Computed values

tetragonal IrV, -0.5% isotropic strain within the (100) plane / MACE-MPA-0 (machine-learned potential) / mean atomic volume 13.7 Å³/atom [measured: unstrained IrV (P4/mmm): volume = 14.00 Å³/atom (diffraction)]
ordered Mg2Si0.5Ge0.5O4 in P3m1 / MACE-MPA-0 (machine-learned potential) / mean atomic volume 11.1 Å³/atom
Rh2OsTa in P4/mmm / PBEsol / N(E) within ~0.2 eV of EF 0.715 states/eV per atom / average Fermi velocity 4.957 10⁵ m/s / polycrystalline Poisson's ratio ν (Hill average) 0.264 / polycrystalline longitudinal elastic wave velocity vl 5.758 km s⁻¹ / transverse elastic wave velocity in the polycrystal 3.260 km s⁻¹ / Debye temperature (elastic) 443.8 K
Ni3Ba in R-3m, uniaxial strain ε = +2% along [0001] / PBEsol (remark: without LO-TO splitting) / highest-frequency Γ mode without LO–TO splitting 275 1/cm
wurtzite InN in P63mc / PBEsol (remark: without LO-TO splitting) / highest-frequency Γ mode without LO–TO splitting 560 1/cm [measured: InN (F-43m): highest zone-centre phonon = 457 cm⁻¹ (film, Raman scattering)]
CuCr5 in Cmmm / SG4 / N(E) within ~0.2 eV of EF 0.916 states/eV per atom
Ca6Mg2N in Fm-3m / r2SCAN / formation energy -0.36 eV/atom
TaCr2SiC4 in P3m1, at 4.5 GPa / PBEsol / calculated bandgap 0.00 eV
AlZn2AgSe4 in I-42m / PET-OMAD-S (machine-learned potential) / mean atomic volume 23.2 Å³/atom
rhombohedral bismuth selenide, under uniaxial strain of +2.4% in the [11-20] direction, other dimensions fixed / rVV10 / lowest zone-centre optic mode frequency (negative when imaginary) 36.69 1/cm
Na5InO4 in P2/m / PBEsol / mean atomic volume 13.1 Å³/atom
In2Al2N2PAs in Pmm2, +1% isotropic strain within the (100) plane / LDA / N(E) within ~0.2 eV of EF 0.167 states/eV per atom
ordered Ta2.5Nb0.5N5 in Amm2 / r2SCAN / formation energy -1.24 eV/atom
Zn4NiAu in P4/mmm, on the lattice of Pt4NiAu / PBEsol / N(E) within ~0.2 eV of EF 0.377 states/eV per atom
ordered Si0.75Ge0.25O2 in Pmmm / r2SCANh / calculated bandgap 5.95 eV
Rh3P3ICl5 in P31m / r2SCAN+rVV10 (remark: doubtful: it includes the strain energy of another functional's geometry) / mixing energy relative to RhPCl2 and RhPI2 in the P3m1 structure 7.632 meV atom⁻¹